Calculated properties

Q: What does r2SCAN+rVV10 give for SnGeSe2 [Pmc2_1]?
A: The volume is 25.3 Å³ per atom.

Task: estimate the r2SCAN result for Cr2Ir [C2/m].
Answer: volume 12.3 Å³ per atom

Task: estimate the r2SCAN result for K2NaLaF6 [I4/m].
Answer: volume 17.8 Å³ per atom

Q: What does r2SCAN give for SrCd2Sb2 [P-3m1]?
A: The volume is 30.8 Å³ per atom.
Experiment gives it a volume of 30.04 Å³/atom (diffraction).

Q: What does PBEsol give for Lu6PdIn2 [P-62m]?
A: The volume is 24.9 Å³ per atom.

Q: What does optPBE-vdW give for Sn2PtS3Se3 [P3m1] (at 3 GPa)?
A: The volume is 22.2 Å³ per atom.

Task: estimate the vdW-DF2 result for AgBi2 [P-3m1].
Answer: volume 33.1 Å³ per atom

Task: estimate the r2SCAN result for MgZn3S2Se2 [Fmm2].
Answer: volume 21.9 Å³ per atom

Task: estimate the r2SCAN result for Ba2CoAuN [P4/mmm].
Answer: volume 23.4 Å³ per atom

Q: What does r2SCAN+rVV10 give for WSnS2Se2 [P-3m1]?
A: The volume is 21.9 Å³ per atom.

Task: estimate the r2SCAN result for Ca2GaO3Br [P4/nmm] (at 9 GPa).
Answer: volume 13.8 Å³ per atom

Task: estimate the PBEsol result for InGa3Al3P7 [R3m].
Answer: volume 21.0 Å³ per atom

Q: What does PET-OMat-S (machine-learned potential) give for Zr6In2N [P4/mmm]?
A: The volume is 20.3 Å³ per atom.

Q: What does PBEsol give for InGa2AlP2N2 [P2]?
A: The volume is 16.3 Å³ per atom.

Q: What does HSE06 give for K2CuAuCl6 [I4/mmm] (+0.5% biaxial strain in the (001) plane)?
A: The volume is 27.7 Å³ per atom.

Q: What does PBEsol give for Ni4Cu3 [I4/mmm] (+1.5% biaxial strain in the (001) plane)?
A: The volume is 10.8 Å³ per atom.

Task: estimate the PET-MAD-S 1.6 (machine-learned potential) result for MgCdSi2As4 [Fmm2].
Answer: volume 23.8 Å³ per atom

Q: What does r2SCAN give for Ga5NAs3Sb [R3m]?
A: The volume is 21.6 Å³ per atom.

Task: estimate the PBE0 result for NaHSe [P21/m].
Answer: volume 19.6 Å³ per atom

Task: estimate the HISS result for TaTi6 [I4/mmm].
Answer: volume 17.4 Å³ per atom

Q: What does HSE06 give for B20 CrGe [P213] (at 6 GPa) (remark: doubtful)?
A: The volume is 13.4 Å³ per atom.

Q: What does CHGNet 0.3.0+D3(BJ) (machine-learned potential) give for CuAlS2 [Fdd2]?
A: The volume is 17.9 Å³ per atom.
In experiments on CuAlS2 (I-42d), the volume is 18.57 Å³/atom (diffraction).

Task: estimate the GFN1-xTB (tight binding) result for Ga5Al3P8 [Amm2] (-1% uniaxial strain along [001]).
Answer: volume 22.0 Å³ per atom

Task: estimate the r2SCAN+rVV10 result for Ni2PdIn2 [P3m1].
Answer: volume 16.2 Å³ per atom

Task: estimate the PBEsol result for CuCr4AlSe8 [F-43m] (+1% uniaxial strain along [110]).
Answer: volume 20.0 Å³ per atom

Q: What does EAM (force field) give for CoCu2 [P21/m] (remark: not the ground state)?
A: The volume is 11.6 Å³ per atom.

Q: What does LDA give for 2H-WTe2 [P6_3/mmc] (at 3 GPa)?
A: The volume is 22.6 Å³ per atom.

Task: estimate the PET-OMat-S (machine-learned potential) result for Be3MoN3 [Cmcm].
Answer: volume 10.2 Å³ per atom

Q: What does LDA give for Mg3Y3AuSi2 [P-62m]?
A: The volume is 20.5 Å³ per atom.

Q: What does AM05 give for PbZrO3 [P2_1/m]?
A: The volume is 13.9 Å³ per atom.
Measurements on PbZrO3 (Pbam) find a volume of 14.25 Å³/atom (300 K, diffraction).

Q: What does r2SCAN give for Ba2IrPtSe6 [Fm-3m]?
A: The volume is 25.7 Å³ per atom.

Task: estimate the HISS result for CoPtNi2Si4 [I4mm] (+1.2% biaxial strain in the (001) plane).
Answer: volume 11.8 Å³ per atom